DFT results

At the WC level, Ba4CdO5 in I4/mmm shows a formation enthalpy of -2.5 eV/atom.
At the MACE-MPA-0 (machine-learned potential) level, orthorhombic NaLaHf2O6 in Amm2 shows an atomic volume of 14 Å^3/atom.
According to CHGNet 0.3.0 (machine-learned potential), rhombohedral CuSnF6 in R-3 has an atomic volume of 14 Å^3/atom. When it is measured, the volume is 13.12 Å³/atom (diffraction).
At the GLLB-SC level, ferroelectric LiNbO3 in R3c (+1.5% biaxial strain in the (11-20) plane) shows a theoretical smallest direct gap of 5.912 eV. In the lab, unstrained LiNbO3 (R3c) shows a smallest direct gap of 3.9 eV (single crystal, 298 K, direct transition).
According to TPSS, orthorhombic NbW2MoS8 in Pmm2 (keeping the NbW2MoSe8 lattice) has an electronic density of states near the Fermi level (within about 0.4 eV) of 0.221 states/eV per atom.
At the GFN1-xTB (tight binding) level, a freestanding sheet of Mo2SeS3 (+2.4% uniaxial strain along the shortest lattice vector) shows a conduction-band effective mass of 0.54 m0.
At the PBEsol level, rhombohedral Sc2GaAlO6 in R3 shows an atomic volume of 10 Å^3/atom.
According to r²SCAN, MoZrCN in P4/mmm (on the lattice of HfZrCN) has a Debye temperature (elastic) of 624.8 K.
According to WC, orthorhombic CdHgSTe in Pmm2 (remark: doubtful: it includes the strain energy of another functional's geometry) has a formation enthalpy of -0.3 eV/atom.
At the PBE level, a freestanding sheet of BiAsSTe2 (keeping the BiSbSTe2 lattice) (remark: doubtful) shows a valence band maximum below the vacuum level of 5.4 eV.
According to LDA, tetragonal GeSi5 in I-4m2 has a theoretical band gap of 0.4 eV.
According to SevenNet-0 (machine-learned potential), orthorhombic Mg2Cu3O5 in Imm2 has a softest optical mode frequency at q = 0 (negative if unstable) of 66.51 1/cm.
At the PBE level, Bi2MnAlO6 in P4/mmm (at 8 GPa) shows an electronic density of states near the Fermi level (within about 0.2 eV) of 0.187 states/eV per atom, a spin polarization near the Fermi level of -16.00 % and a largest local magnetic moment (spin contribution) of 2.875 μ_B.
According to PET-OMat-S (machine-learned potential), orthorhombic Fe3NiB2 in Cmcm (ε_biax = +1% in the (001) plane) has a ΔE vs. the undeformed cell of 2.283 meV/atom and a mean in-plane normal stress in the tension-positive convention of 4.040 GPa.
At the EAM (force field) level, hexagonal TiAl in P-6m2 (ε_biax = +0.8% in the (11-20) plane) shows a ΔE vs. the undeformed cell of 0.801 meV/atom and a mean in-plane normal stress in the tension-positive convention of 0.899 GPa.
According to PBE+D3(BJ), trigonal Hf3ZrS3Se5 in P3m1 has a formation enthalpy of -1.5 eV/atom.